DFT results

When Nb2C in #62 (+2.25% biaxial strain in the (001) plane) is calculated with PET-OMAD-S (machine-learned potential), the energy relative to the unstrained cell is 15.81 meV/atom and the mean in-plane stress, positive in tension is 8.058 GPa. When ordered Ge0.25Si0.75 in #8 (-1.5% uniaxial strain along [100]) is calculated with PBEsol (remark: doubtful: the gap is so narrow that the bands may be inverted), the hole mass (harmonic mean over directions) is 0.203 m_e. When ordered Mg0.5Cd0.5Te in #160 is calculated with PBE+D3(BJ), the hole mass (harmonic mean over directions) is 0.366 m_e. When In4Al2As5Sb in #8 is calculated with r2SCAN, the energy of formation is -0.42 eV per atom. When MgNb2O6 in P42/mnm is calculated with PBE, the mean electron mass is 1.63 electron masses. We ran PBEsol on Cu2MnGaSe4 in #82 (-0.5% uniaxial strain along [001]) and found that its mean transverse strain is 0.217 %. When h-TiAl2 (+2% uniaxial strain along [010]) is calculated with EAM (force field) (remark: without LO-TO splitting), the top optical phonon is 398 cm⁻¹. We ran rev-vdW-DF2 on ordered Si3.5Ge1.5C2 in #160 (at 1.5 GPa) and found that its calculated band gap is 0.00 eV. When ordered GaAs0.2Sb0.8 in #44 is calculated with SevenNet-0+D3(BJ) (machine-learned potential), the energy of formation is -0.12 eV per atom. When ReMoO6 in P6/mmm (+1% biaxial strain in the (10-10) plane) is calculated with PBEsol (remark: doubtful), the density of states within about 0.4 eV of the Fermi level is 0.241 states/eV per atom and the energy relative to the unstrained cell is 3.919 meV/atom. We ran LDA on a nanosheet of PbO (+1.5% uniaxial strain in its plane, at right angles to a shortest lattice vector) and found that its electron affinity is 2.39 eV. When Ge7Si in Pmm2 is calculated with PBEsol, the volume is 22.6 Å³ per atom. When ordered Zr0.5Ti0.5O2 in #65 is calculated with WC, the energy of formation is -3.42 eV per atom. In the lab, ZrTiO4 (Pbcn) shows a formation enthalpy of -2024.1 kJ/mol, or -3.4964 eV/atom (298 K). We ran LDA on L10 FePt in #123 and found that its volume is 13.1 Å³ per atom. In experiments on it, the volume is 13.70 Å³/atom (diffraction). We ran r2SCAN on Zr6CN3 in #146 (+2.25% uniaxial strain along [0001]) and found that its density of states within about 0.2 eV of the Fermi level is 0.605 states/eV per atom, its energy relative to the unstrained cell is 6.952 meV/atom and its uniaxial stress, positive in tension is 6.822 GPa. When a nanosheet of GaSe is calculated with PBEsol, the ionization potential is 5.85 eV. When H2O in #20 is calculated with PBE+D4, the calculated band gap is 5.26 eV. When H2O (ice, P63/mmc) is measured, the optical gap is 7.4 eV (ultraviolet absorption edge). We ran PBE on CeSi in Pnma (-3% uniaxial strain along [010], other dimensions held) and found that its density of states within about 0.2 eV of the Fermi level is 2.697 states/eV per atom, its spin polarisation near the Fermi level is 50.53 %, its largest spin moment on one atom is 0.604 μB, its energy relative to the unstrained cell is 8.655 meV/atom and its uniaxial stress, positive in tension is -3.975 GPa. We ran HSE06@PBE on cristobalite-like BPO4 (+1.6% biaxial strain in the (001) plane, other dimensions held) and found that its calculated smallest direct gap is 9.407 eV. When Ge2SiN4 in #74 (-3% biaxial strain in the (001) plane) is calculated with PBE (remark: doubtful), the energy relative to the unstrained cell is 25.01 meV/atom. We ran MACE-MPA-0 (machine-learned potential) on Li2TaOsO6 in #146 and found that its bulk modulus is 122 GPa. When SnGeSb4Te8 in #12 is calculated with rVV10, the volume is 33.3 Å³ per atom. We ran PBE on KYAg8 in #12 and found that its density of states within about 0.2 eV of the Fermi level is 0.339 states/eV per atom. When CsCr2O6 in #227 is calculated with PET-OMat-S (machine-learned potential) (remark: without LO-TO splitting), the top optical phonon is 520 cm⁻¹.